Benchmark for bcc Tb

Volume: calculated: DFT-r2SCAN 32.46 Å³/atom | measured: 32.48 Å³/atom (diffraction)
Density: calculated: DFT-r2SCAN 8.08 g/cm³ | measured: 7.82 g/cm³ (β, body-centered cubic, 1562 K)